Computed values

formula; space group; theory; magnetic moment per atom [Bohr magnetons per atom]; observed
GdLi2; Fd-3m; DFT (PBE); 0.00; -
Cs2O9Os2; P1; r2SCAN meta-GGA; 0.00; -
inverse Heusler Mn2NiSn; -; r2SCAN+rVV10; 0.08; Mn2NiSn (alloy, Fm-3m): saturation moment per atom 0.7 μB (3 K, SQUID M(H) extrapolated from 7 T to zero field)
InO2Tl; R-3m; r2SCAN meta-GGA; 0.00; -
ClI2Rb; Pnma; DFT (PBE); 0.00; -
GeMgP2; P4_12_12; r2SCAN meta-GGA; 0.00; -
BaP2Rh2; I4/mmm; DFT (PBE); 0.00; -
Ge4Pd4Yb3; Immm; DFT (PBE); 0.00; -